Calculated properties

## MnIr₂Al₃ in P4/mmm, biaxially strained by -3.6% in the (110) plane, cell otherwise fixed
vdW-DF-cx results
net spin moment: 0.24 Bohr magnetons per atom

## NiAgIr6 in P4/mmm, on the lattice of PtAgIr6
HSE06 results
C13: 202.7 GPa
C33: 386.9 GPa
C44: 124.5 GPa
maximum site-projected spin moment: 1.224 μ_B
Hill-averaged Poisson ratio: 0.315
isotropic aggregate VP: 4.646 km s⁻¹

## C6H6Se4 in P21, at 0.5 GPa
rVV10 results
electron effective mass m*: 2.42 m₀

## AuF, sheet, on the lattice of TlF
HSEsol results
electron affinity χ: 5.90 eV

## krypton in Fm-3m
HSEsol results
remark: doubtful: the result may owe much to the strain of another method's geometry
electron effective mass m*: 0.52 m₀
experiment: Kr (solid, Fm-3m): electron mass = 0.5 m_e (from Wannier series of methyl iodide impurity, impurity absorption spectra)

## SnWSSe₃ in Pm
PBEsol results
remark: doubtful: it includes the strain energy of another functional's geometry
ΔEf: -0.31 eV atom⁻¹

## BaYAgSe3 in Cmcm
MACE-MPA-0 (machine-learned potential) results
ΔEf: -1.56 eV atom⁻¹

## NbNi2 in Immm
PBEsol results
remark: without LO-TO splitting
highest-frequency Γ mode without LO–TO splitting: 243 1/cm

## Sc3Ni2Hg in P4/mmm
r2SCAN results
remark: doubtful: the k-mesh, or the interpolation on it, may be too coarse
lattice parameter a: 3.179 Å
unit-cell parameter c: 10.37 Å

## V₆NiBi₂ in P-62m
LDA results
mean density of states in a window of roughly ±0.2 eV centred on EF: 1.110 states/eV per atom

## Cr2Nb2C3 in C2/m
MACE-MPA-0 (machine-learned potential) results
compression modulus: 255 GPa

## zinc-blende GaSb in F-43m
r2SCAN results
GH: 31.85 GPa
modulus of elasticity (Hill average): 79.41 GPa
E − EWZ: -12.36 meV/atom
Hill-averaged Poisson ratio: 0.246
Vickers hardness predicted by an empirical model: 4.810 GPa
experiment: shear modulus = 34.2 GPa (isotropic average of measured elastic constants), Young's modulus = 76 GPa (sphalerite), Poisson's ratio = 0.31 (zincblende), Knoop hardness = 448 kgf/mm², or 4.39 GPa (zincblende, 300 K)

## BeZn₃Se₂Te₂ in Pmm2
SG4 results
remark: without LO-TO splitting
highest-frequency Γ mode without LO–TO splitting: 481 1/cm

## selenium dioxide in Cc
rev-vdW-DF2 results
remark: doubtful: it relaxed to a cell whose proportions differ from the given one's by over 8%
volume: 15.8 Å³/atom
experiment: SeO2 (P42/mbc): volume = 14.75 Å³/atom (286 K, diffraction)

## Hf8Cr in I4/mmm
HSE06 results
mean density of states in a window of roughly ±0.2 eV centred on EF: 1.071 states/eV per atom

## TaPtSi in F-43m
HSE06 results
mean density of states in a window of roughly ±0.2 eV centred on EF: 0.877 states/eV per atom
mean Fermi speed: 4.211 10⁵ m/s

## ScGaGe in Cmcm, on the lattice of ScSiGe
HSE06 results
Debye temperature from elastic constants: 330.8 K

## KGeO in I4/mmm
r2SCAN results
density ρ: 3.131 g/cm³
mean NN distance: 2.071 Å
lattice parameter a: 3.722 Å
unit-cell parameter c: 19.56 Å
average of the 5 shortest interatomic distances from the K site: 2.695 Å

## Hg₃Al₂Se₆ in R3
evGW@r2SCAN results
calculated lowest direct band-gap energy E_dir: 1.660 eV

## Ca₂RuBiO₆ in C2/m
PET-OMat-S (machine-learned potential) results
compression modulus: 129 GPa

## PrPtPdIn in P6₃mc
PET-OMat-S (machine-learned potential) results
ΔEf: -0.84 eV atom⁻¹

## dicobalt carbide in Pnnm, ε_[001] = +1.6%, uniaxial
SevenNet-l3i5 (machine-learned potential) results
strain energy: 1.387 meV/atom
stress along the uniaxial loading direction (positive for tension): 3.095 GPa

## HoLa2O4Cl in P4/mmm
PBEsol results
maximum site-projected spin moment: 3.862 μ_B

## BaRuO4 in I41/amd
PBEsol results
volume: 18.4 Å³/atom